N3 Nb2 in Immm, orthorhombic by DFT (r2SCAN) -> calculated density 6.28 g/cm^3, decomposition energy (negative if stable) 28 meV atom⁻¹, atomization energy per atom 6.56 eV/atom, total DOS at the Fermi energy 0.26 per eV per atom
As4 Ga4 S1 Zn1 (11-26) surface in R3m, rhombohedral by DFT (r2SCAN) (remark: may be polar) -> E_surf 0.91 J/m^2
O3 Tc1 Tl1 in Pm-3m, cubic by DFT (r2SCAN) -> calculated density 9.42 g/cm^3, decomposition energy (negative if stable) 117 meV atom⁻¹, atomization energy per atom 4.63 eV/atom, total DOS at the Fermi energy 0.38 per eV per atom
Li6 Si1 Ti1 in Cmcm, orthorhombic by DFT (r2SCAN) -> enthalpy of formation -0.12 eV/atom
Co3 Ga2 Mn3 in Pmmm, orthorhombic by DFT (r2SCAN) (remark: the magnetic order is undecided) -> magnetization M 1.92 μ_B/atom
La2Pd12Si7 in P-3, (10-11) surface by DFT (r2SCAN) -> E_surf 1.42 J/m^2
Hf2 Mn3 Mo1 in P63/mmc, hexagonal by DFT (r2SCAN) -> calculated density 10.62 g/cm^3, decomposition energy (negative if stable) 30 meV atom⁻¹, atomization energy per atom 4.83 eV/atom, total DOS at the Fermi energy 0.92 per eV per atom
B1 Co2 P1 Se6 in Pmn21, orthorhombic by r2SCAN+rVV10 -> average volume per atom 18.0 Å³/atom
Cu4(SO4)Se in P-1 by r2SCAN+rVV10 -> average volume per atom 12.6 Å³/atom
Al1 Nb1 O6 Pt1 in P312, trigonal by DFT (r2SCAN) -> calculated density 7.38 g/cm^3, decomposition energy (negative if stable) 129 meV atom⁻¹, atomization energy per atom 5.78 eV/atom
Ge1 Ir5 Mo4 in P21/c, monoclinic by DFT (r2SCAN) -> enthalpy of formation -0.27 eV/atom
C1 Ti3 in Immm, orthorhombic by r2SCAN+DMFT at 600 K with a fixed double counting -> magnetic-ion contribution to the states at the poorer edge of the DMFT gap (0 if there is no gap or a wide band sets it) 0.00 %
Ni2 O4 Sr1 in P21/m, monoclinic by r2SCAN+U -> bulk modulus K 129 GPa
Co1 Ga1 Te5 Y1 in P-1, triclinic by r2SCAN+rVV10 -> enthalpy of formation -0.66 eV/atom
Ti3Mn3O in Fd-3m by DFT (r2SCAN) (remark: the magnetic order is undecided) -> maximum atomic magnetic moment μ_max 2.64 Bohr magnetons, saturation magnetic polarisation J_s 0.00 T, spin polarization ratio at the Fermi energy (absolute value) 0.00 %, lowest energy among non-FM spin configurations, referenced to FM -20 meV per magnetic atom
Ba11 Ir3 O22 in C2221, orthorhombic by DFT (r2SCAN) -> E(lowest collinear) − E(spin spiral) 2.1 meV per magnetic atom, turn angle per unit length of the magnetic spiral 394 ° per nm, spin-spiral period 9 Å
Cd3 Cs2 Te4 in Ibam, orthorhombic by hybrid DFT (HSE06) -> calculated minimum direct band gap 2.49 eV, calculated band gap including spin-orbit coupling 2.24 eV; vs experimental value: band gap 2.45 eV (direct), band gap 2.45 eV (single crystal, direct, undoped)
Ga2 Mn3 Si4 in Cmcm, orthorhombic by DFT-PBEsol -> bulk modulus K 178 GPa
Ga3 Ge2 in P21/m, monoclinic by DFT (r2SCAN) -> calculated density 5.54 g/cm^3, decomposition energy (negative if stable) 63 meV atom⁻¹, atomization energy per atom 3.19 eV/atom, total DOS at the Fermi energy 0.11 per eV per atom
2H-NbSe2 by r2SCAN+rVV10 -> average volume per atom 22.6 Å³/atom; vs experimental value: volume 21.44 Å³/atom (diffraction)
Ge3 N6 W1 in P3m1, trigonal by DFT (r2SCAN) -> calculated density 7.45 g/cm^3, decomposition energy (negative if stable) 108 meV atom⁻¹, atomization energy per atom 4.98 eV/atom
Ga1 Mn6 Nb6 Si4 Zn1 (201) surface in C2/m, monoclinic by DFT (r2SCAN) -> E_surf 2.14 J/m^2
C1 Mo4 P2 (201) surface in Pbam, orthorhombic by DFT (r2SCAN) -> E_surf 1.62 J/m^2
Hf1 S4 Sr1 in P42/mmc, tetragonal by r2SCAN+rVV10 -> bulk modulus K 82 GPa
MgNi2CoO6 in R3 by r2SCAN+U -> calculated density 5.34 g/cm^3, decomposition energy (negative if stable) 76 meV atom⁻¹
Bi2 K3 La1 Se6 in C2/m, monoclinic by r2SCAN+rVV10 -> bulk modulus K 38 GPa
Ga1 Hf3 In2 in I4mm, tetragonal by DFT (r2SCAN) -> average volume per atom 20.9 Å³/atom
Fe1 La2 S4 in P21/m, monoclinic by r2SCAN+rVV10 -> maximum atomic magnetic moment μ_max 3.13 Bohr magnetons, saturation magnetic polarisation J_s 0.00 T, lowest energy among non-FM spin configurations, referenced to FM -83 meV per magnetic atom
Ca1 Ga2 Te6 W1 in P1, triclinic by DFT (r2SCAN) -> calculated density 5.68 g/cm^3, decomposition energy (negative if stable) 65 meV atom⁻¹, atomization energy per atom 3.50 eV/atom, total DOS at the Fermi energy 0.04 per eV per atom
Al2 B5 in P6/m, hexagonal by DFT (r2SCAN) -> average volume per atom 8.5 Å³/atom
Au6 Cd9 Co1 Pd2 in C2/m, monoclinic by DFT (r2SCAN) -> magnetization M 0.00 μ_B/atom
MoMnRuIr5 in Amm2 by DFT (r2SCAN) -> enthalpy of formation -0.27 eV/atom